DFT results

[DFT (r2SCAN)] LiAs (P212121): static k value = 18.5
[DFT (r2SCAN)] cubic ZrO2 (Fm-3m): static k value = 39.4; vs measured: static permittivity 29.3 (cubic)
[DFT (r2SCAN)] Ca3In2P4 (#58): static k value = 19.6
[DFT (r2SCAN)] monoclinic strontium aluminate: static k value = 8.8
[DFT (r2SCAN)] O6Pr2RhSc (#14): static k value = 19.0
[DFT (r2SCAN)] MgP4SrZn4 (#11): static k value = 27.3
[DFT (r2SCAN)] schafarzikite-type MgO4Sb2: static k value = 9.1
[r2SCAN+D4] Cl2ILi (#166): static k value = 13.2
[r2SCAN+rVV10] Cs2MoSe4 (#62): static k value = 7.2
[DFT (r2SCAN)] Ho2Ge2O7 (P41212): static k value = 10.7
[r2SCAN+rVV10] As2CdNa4 (#166): static k value = 8.8
[r2SCAN+rVV10] F2O5Te3 (#4): static k value = 18.1
[DFT (r2SCAN)] B5CK (#99): static k value = 6.7
[r2SCAN+rVV10] Cs3VTe2S2 (Fmm2): static k value = 7.3
[DFT (r2SCAN)] Cs2O12Sr2W3 (#5): static k value = 6.7
[DFT (r2SCAN)] strontium stannate (#167): static k value = 20.6; vs measured: SrSnO3 (perovskite, Pnma): static permittivity 18 (ceramic, 293 K, at 1 MHz)
[DFT (r2SCAN)] neodymium tantalate (#4): static k value = 35.3; vs measured: NdTaO4 (M-type fergusonite, I2/a, C2/c): static permittivity 18.7 (ceramic, 300 K, infrared reflectivity fit)
[r2SCAN+rVV10] Li4HgP2 (R-3m): static k value = 9.4
[DFT (r2SCAN)] wurtzite beryllium sulfide: static k value = 7.0
[r2SCAN+rVV10] strontium hexaborate (#144): static k value = 7.3
[DFT (r2SCAN)] PPtS (#14): static k value = 13.8
[DFT (r2SCAN)] As2PtSi2 (#59): static k value = 14.3
[r2SCAN+rVV10] rock salt lead telluride (#225): static k value = 275.1; vs measured: static permittivity 428 (298 K)
[r2SCAN+rVV10] C2InN3 (#2): static k value = 13.9
[DFT (r2SCAN)] CeO7P2 (#29): static k value = 9.3
[r2SCAN+rVV10] β-gallium(II) sulfide: static k value = 8.0; vs measured: static permittivity 8.63 (average over crystal directions)
[DFT (r2SCAN)] PbBeGeO4 (I-4): static k value = 33.6
[hybrid DFT (HSE06)] olivine magnesium orthogermanate: static k value = 7.7
[r2SCAN+rVV10] CaLiP (#194): static k value = 29.2
[DFT (r2SCAN)] S4ScTa (#82): static k value = 7.6
[DFT (r2SCAN)] trigonal lithium hexafluorozirconate: static k value = 9.1
[r2SCAN+rVV10] GeHg2Se4 (#82): static k value = 17.2